Simulation summary

formula, space group, case, measured, functional, result
rock-salt BaTe, Fm-3m, -, "a = 6.99 Å (powder, X-ray diffraction), density = 5.13 g/cm³ (298 K)", DFT-PBEsol, a-axis length 6.943 Å; mass density 5.258 g/cm3; average distance from each atom to its closest neighbor 3.471 Å; average nearest-neighbor distance around Ba (CN = 6) 3.471 Å
GaP, -, at 1.5 GPa, "GaP (zincblende, F-43m) at ambient pressure: a = 5.45 Å (table headed low temperature), density = 4.14 g/cm³ (300 K)", DFT-PBEsol, a-axis length 5.405 Å; mass density 4.236 g/cm3; average distance from each atom to its closest neighbor 2.340 Å; min. Ga–1NN distance 2.340 Å; maximum distance from Ga to its first-shell neighbors 2.340 Å; volumetric change -1.669 %